DFT results

The (31-1) surface of Tm3S4 (C2/m) was studied in r²SCAN+rVV10, where its surface energy equals 0.76 J/m².

The (100) surface of LiCuSb (F-43m) was studied in DFT (PBEsol), where its surface energy equals 1.01 J/m².

Te8S (C2, monoclinic) (temperature: 600, bands: hse06, carriers: holes, doping: 19) was studied in perturbation theory (r²SCAN), where its electronic permittivity, as AMSET was given it equals 16.9.

Within a fit to the RPA's screening (on r²SCAN's bands), CdZnSi2As4 (I-4, tetragonal) is found to have an inverse range of the screening of 1.21 Å⁻¹.

a (20-25)-oriented Y2MnCo3 surface (R-3m, rhombohedral) was studied in r2SCAN meta-GGA, where its surface energy equals 1.42 J/m².

Within r2SCAN meta-GGA, Be2SiP2S (I-4m2, tetragonal) is found to have a net moment of 0.00 μB per atom.

KTlMoO4 (C2/m, monoclinic) was studied in HSE06 hybrid DFT, where its calculated least direct gap equals 4.72 eV.

Be2B2O5 (Imm2, orthorhombic) (temperature: 300) was studied in HSE06 hybrid DFT, where its lattice thermal conductivity along c at 300 K by the Boltzmann equation in HSE06 equals 59.04 W/(m K).

Within r²SCAN+rVV10, MgAgAs-type LuPtSb is found to have an energy of formation of -0.68 eV per atom.

Cs4FeRuO6 (Amm2, orthorhombic) was studied in r²SCAN+U (remark: the magnetic order is undecided), where its net moment equals 0.50 μB per atom.

Within HSE06+D3, SrF2 (P6_3/mmc, hexagonal) is found to have a volume of 16.0 Å³ per atom. Experimentally, SrF2 (Fm-3m) has a volume of 15.54 Å³/atom (diffraction).

Within r2SCAN meta-GGA, Hf3ZrO8 (I-42m, tetragonal) is found to have a density of 9.37 g/cm³, an energy above competing phases of 43 meV/atom and a cohesive energy of 7.70 eV/atom.

Within r2SCAN meta-GGA, HgSe2 (P3_121, trigonal) is found to have a volume of 28.0 Å³ per atom.

Li2MgGa (F-43m) was studied in DFT (PBEsol), where its energy of formation equals -0.24 eV per atom.

Within r2SCAN meta-GGA, LiLu2AgMg8S12 (P2/m, monoclinic) is found to have a density of 3.89 g/cm³ and a cohesive energy of 4.27 eV/atom.

CaPtO3 (R-3) (temperature: 300) was studied in Boltzmann equation in PET-MAD, on a structure that the potential relaxed and DFT didn't, where its mean lattice thermal conductivity at 300 K by the Boltzmann equation in a learned potential equals 6.92 W/(m K), its lattice thermal conductivity in its best direction at 300 K by the Boltzmann equation in a learned potential equals 7.97 W/(m K), its lattice thermal conductivity in its worst direction at 300 K by the Boltzmann equation in a learned potential equals 4.83 W/(m K), its ratio of the best direction's lattice thermal conductivity to the worst's at 300 K by the Boltzmann equation in a learned potential equals 1.65, its mean lattice thermal conductivity with one isotope of each element at 300 K by the Boltzmann equation in a learned potential equals 6.94 W/(m K) and its mean width of the phonons, as a share of their frequency, at 300 K by the Boltzmann equation in a learned potential equals 2.24 %.

Within r2SCAN meta-GGA, Pb3Sb4O9 (R3) is found to have a shear modulus of 8 GPa and a Young's modulus of 21 GPa.

Within strained cells' levels (r²SCAN, without spin-orbit coupling), HgCd7Te8 (F-43m, cubic) is found to have a holes' deformation potential of 2.1 eV.

Within r2SCAN meta-GGA, MgGa2SiAs4 (I-42m, tetragonal) is found to have a bulk modulus of 69 GPa.

a (01-15)-oriented CaCu2Al surface (R-3m, rhombohedral) was studied in r2SCAN meta-GGA, where its surface energy equals 1.07 J/m².

Within r2SCAN meta-GGA, Zr2MnNi3Sb3 (Imm2) is found to have a bulk modulus of 124 GPa.

Within r2SCAN meta-GGA, Tl2Pb2O3 (I2_13, cubic) is found to have a density of 7.31 g/cm³, an energy above competing phases of 45 meV/atom and a cohesive energy of 3.57 eV/atom.

Within r2SCAN meta-GGA, CoPt3O6 (P21/m) (elements: metals) is found to have an energy of the cheapest swap of two unlike atoms of 0.06 eV.

Within r2SCAN meta-GGA, AlTiSbO6 (P4_2nm, tetragonal) (temperature: 300) is found to have a lattice thermal conductivity in its best direction at 300 K by the Boltzmann equation in r2SCAN of 15.84 W/(m K), a mean lattice thermal conductivity with one isotope of each element at 300 K by the Boltzmann equation in r2SCAN of 15.44 W/(m K), a share of the heat-carrying phonons' scattering that is by four-phonon collisions at 300 K by the Boltzmann equation in r2SCAN of 3.0 %, a free path beyond which half of the heat is carried at 300 K by the Boltzmann equation in r2SCAN of 63.6 nm, a lattice thermal conductivity along a at 300 K by the Boltzmann equation in r2SCAN of 15.07 W/(m K) and a lattice thermal conductivity along b at 300 K by the Boltzmann equation in r2SCAN of 15.07 W/(m K).